Calculated properties

chromatite (calcium chromate) was studied in PET-OMAD-S (machine-learned potential), where its volume equals 13.5 Å³/atom. In experiments on it, the volume is 13.89 Å³/atom (diffraction).

Within PBEsol, trigonal BaTaSbO6 (P312) is found to have an elastic Debye temperature of 329.2 K.

Within r2SCAN, monoclinic PdPt3S3Te (Pm) (remark: doubtful: it includes the strain energy of another functional's geometry) is found to have an energy of formation of -0.42 eV/atom.

Within HSEsol, a neutral missing oxygen atom (site 2 of 2) in orthorhombic silica (SiO2) (Pna21) (24-atom supercell) is found to have a calculated widest gap near the Fermi level of 6.940 eV and a calculated gap between filled and empty levels of 6.940 eV. As measured, undoped SiO2 (amorphous, fused silica) has a band gap of 8.9 eV.

Within PBE, oxygen replacing carbon in δ-tungsten carbide (+0.5% biaxial strain in the (0001) plane, 1/18 doping) is found to have a substitution energy of -1.46 eV.

Within r2SCAN, Ge substituting for Si (next to 3 Hf, 2 Si and 4 Zr) in ZrHfSi2 (P21/m) (1 in 16) (remark: doubtful: it includes the strain energy of another functional's geometry) is found to have a substitution energy of 0.31 eV.

Si substituting for P (next to 1 Al and 3 In) in In3AlP3As (P3m1) (8.33% Si) was studied in PBEsol, where its calculated widest gap near the Fermi level equals 0.476 eV and its calculated gap between filled and empty levels equals 0.000 eV.

Within PET-OMat-S (machine-learned potential), monoclinic MgCdZn2SeS3 (Cm) is found to have a shear modulus (Hill average) of 22.99 GPa, a Young's modulus (Hill average) of 60.77 GPa, a highest zone-centre vibration of the computed cell of 336.9 cm⁻¹ and an energy of mixing from MgCdZn2Se4 and MgCdZn2S4 in the Cm structure of 7.831 meV/atom.

Within r2SCAN+D3(BJ), a nanosheet of hexagonal ordered In0.5Ga0.5S (P63mc) (thickness of 4 layers) is found to have a mean distance to the nearest neighbour of 2.429 Å, a height between the outermost atoms of 28.94 Å and a mean spacing of the layers of 8.017 Å.

Within PBEsol, rhombohedral Pb2SnCd2S5 (R3m) is found to have a lattice constant a of 4.021 Å, a lattice constant c of 48.91 Å, a density of 6.679 g/cm³, a mean distance to the nearest neighbour of 2.797 Å and a shortest distance between two atoms of 2.730 Å.

a (110)-oriented tetragonal Fe3PtPd2 surface (P4/mmm) (5.8 Å slab) was studied in PBEsol (remark: doubtful: it includes the strain energy of another functional's geometry), where its surface energy equals 2.44 J/m2.

monoclinic ordered Sn0.4Ge0.6 (Cm) was studied in PBEsol, where its energy of formation equals 0.05 eV/atom.